{"compound": "Ba2InTe5Y", "space_group": "Cmc2_1", "method": "revPBE+D3", "heat of formation [eV atom⁻¹]": -1.3}
{"compound": "strontium tetraborate", "space_group": "Pmn2_1", "method": "revPBE+D3", "heat of formation [eV atom⁻¹]": -2.6, "lab value": "formation enthalpy = -3332.6 kJ/mol (orthorhombic, 298 K)"}
{"compound": "lacunar spinel GaSe8V4", "space_group": "F-43m", "method": "r2SCAN meta-GGA", "heat of formation [eV atom⁻¹]": -0.9}
{"compound": "RbCoF3", "space_group": "Pm-3m", "method": "r2SCANh", "heat of formation [eV atom⁻¹]": -2.8}
{"compound": "As2LiSn2", "space_group": "R-3m", "method": "rev-vdW-DF2", "heat of formation [eV atom⁻¹]": -0.3}
{"compound": "C15 Rh2Y", "method": "revPBE+D3", "heat of formation [eV atom⁻¹]": -0.7, "lab value": "formation enthalpy = -196.2 kJ/mol (powder, direct synthesis calorimetry at 1473 K)"}
{"compound": "HoRh", "space_group": "Pm-3m", "method": "MS2", "heat of formation [eV atom⁻¹]": -0.8, "lab value": "formation enthalpy = -174 kJ/mol (298 K, high temperature calorimetry)"}
{"compound": "Cd4As2I3", "space_group": "Pa-3", "method": "DFT (PBEsol)", "heat of formation [eV atom⁻¹]": -0.3}
{"compound": "NaCl-type cerium monosulfide", "method": "vdW-DF-cx", "heat of formation [eV atom⁻¹]": -2.1, "lab value": "formation enthalpy = -459.4 kJ/mol (298 K)"}
{"compound": "D03 Fe3Ga", "method": "rVV10", "heat of formation [eV atom⁻¹]": -0.1}
{"compound": "Bi2CaMg2", "space_group": "P-3m1", "method": "r2SCAN+rVV10, corrected for spin-orbit coupling", "heat of formation [eV atom⁻¹]": -0.7}
{"compound": "disodium sulfite", "space_group": "P-3", "method": "r2SCAN+rVV10", "heat of formation [eV atom⁻¹]": -1.9, "lab value": "formation enthalpy = -263.1 kcal/mol (298 K)"}
{"compound": "neighborite (sodium magnesium trifluoride)", "method": "r2SCAN+rVV10", "heat of formation [eV atom⁻¹]": -3.5, "lab value": "formation enthalpy = -1716 kJ/mol (298 K)"}
{"compound": "scheelite-type barium tungsten oxide", "method": "r2SCAN+D3", "heat of formation [eV atom⁻¹]": -2.9, "lab value": "formation enthalpy = -1703 kJ/mol (298 K)"}
{"compound": "Bi2I4O13", "space_group": "P2_12_12_1", "method": "rev-vdW-DF2", "heat of formation [eV atom⁻¹]": -0.7}
{"compound": "cadmium silicon diphosphide", "space_group": "I-42d", "method": "DFT-LDA", "heat of formation [eV atom⁻¹]": -0.2, "lab value": "formation enthalpy = -108.8 kJ/mol, or -0.2819 eV/atom"}